Computed values

compound & symmetry & lab value & method & remark & result \\
\hline
ScFeGe & Pnma & ScFeGe (hexagonal Fe2P-type, P-62m): ordered moment 0.53 μB (single crystal, for Fe, 4 K, single-crystal neutron diffraction) & r²SCAN & - & largest atomic moment 2.74 μB; magnetisation 0.00 T; size of the spin polarisation at Fermi level 0.00 %; lead of parallel spins over the best other order -37 meV per magnetic atom \\
LuUO4 & P4/mmm & - & r²SCAN & the magnetic order is undecided & largest atomic moment 0.96 μB; magnetisation 0.16 T; lead of parallel spins over the best other order 0.0 meV per magnetic atom \\
Al$_{2}$Fe$_{3}$O$_{12}$Si$_{3}$ garnet & - & - & r²SCAN & - & largest atomic moment 3.53 μB; magnetisation 0.24 T; lead of parallel spins over the best other order -4 meV per magnetic atom \\
AgBi2O6 & P42/mnm & - & GGA-PBEsol & the magnetic order is undecided & largest atomic moment 0.17 μB; magnetisation 0.04 T; size of the spin polarisation at Fermi level 33 %; lead of parallel spins over the best other order 2 meV per magnetic atom \\
Al$_{7}$FMnNb$_{8}$O$_{31}$ & P1, #1 & - & r²SCAN & the magnetic order is undecided & largest atomic moment 3.87 μB; magnetisation 0.10 T; lead of parallel spins over the best other order 0.0 meV per magnetic atom \\
Ni3Ta7O20 & Cmm2 & - & r²SCAN & the magnetic order is undecided & largest atomic moment 1.62 μB; magnetisation 0.17 T; size of the spin polarisation at Fermi level 93 %; lead of parallel spins over the best other order 0.0 meV per magnetic atom \\
Cu$_{2}$GeNaSe$_{4}$ & I-42m, #121 & - & r2SCAN+rVV10 & the magnetic order is undecided & largest atomic moment 0.21 μB; magnetisation 0.06 T; size of the spin polarisation at Fermi level 50 % \\
Ba$_{24}$BeHf$_{5}$O$_{36}$ & P-1, #2 & - & r2SCAN0 & the magnetic order is undecided & largest atomic moment 0.79 μB; magnetisation 0.02 T; lead of parallel spins over the best other order 0.0 meV per magnetic atom \\